Calculated properties

When orthorhombic Fe2Ga [#65] is calculated with MACE-MPA-0 (machine-learned potential), the volume is 13 Å³/atom.
We ran GGA-PBEsol on rhombohedral diiron trioxide [#167] (+1.6% biaxial strain in the (0001) plane) (remark: doubtful: the run may have ended in a false, metastable or unconverged electronic or spin state) and found that its volume is 9 Å³/atom. As measured, unstrained Fe2O3 (R-3c) has a volume of 10.06 Å³/atom (diffraction).
We ran PET-MAD-S 1.6+D3(BJ) (machine-learned potential) on trigonal Zn2NCl [#156] and found that its volume is 16 Å³/atom.
We ran PET-MAD-S 1.6 (machine-learned potential) on rhombohedral GaInN2 [#166] and found that its volume is 11 Å³/atom.
When tetragonal ZnSnO2 [#129] is calculated with SevenNet-l3i5+D3(BJ) (machine-learned potential), the volume is 15 Å³/atom.
We ran LAK on CdHgSSe [R3m] (+1.6% uniaxial strain along [0001]) and found that its volume is 29 Å³/atom.
We ran MACE-MPA-0 (machine-learned potential) on tetragonal NiCuAl2 [#123] (-3% biaxial strain in the (110) plane) and found that its volume is 12 Å³/atom.
When hexagonal niobium diboride (+2.4% biaxial strain in the (0001) plane) is calculated with optB88-vdW, the volume is 10 Å³/atom.
We ran GGA-PBE on monoclinic In2Ga2N3As [#6] (+0.75% uniaxial strain along [100]) and found that its volume is 17 Å³/atom.
When rock-salt LaS [Fm-3m] is calculated with PET-OMat-S (machine-learned potential), the volume is 25 Å³/atom. In experiments on LaS (Fm-3m), the volume is 25.08 Å³/atom (diffraction).
We ran GGA-PBEsol on BaCaGa4O8 [Imm2] (-1% biaxial strain in the (001) plane) and found that its volume is 14 Å³/atom. In the lab, unstrained BaCaGa4O8 (Imm2) shows a volume of 14.01 Å³/atom (293 K, diffraction).
We ran SevenNet-0 (machine-learned potential) on magnesium monoxide and found that its volume is 10 Å³/atom. Measurements on it find a volume of 9.28 Å³/atom (77 K, diffraction).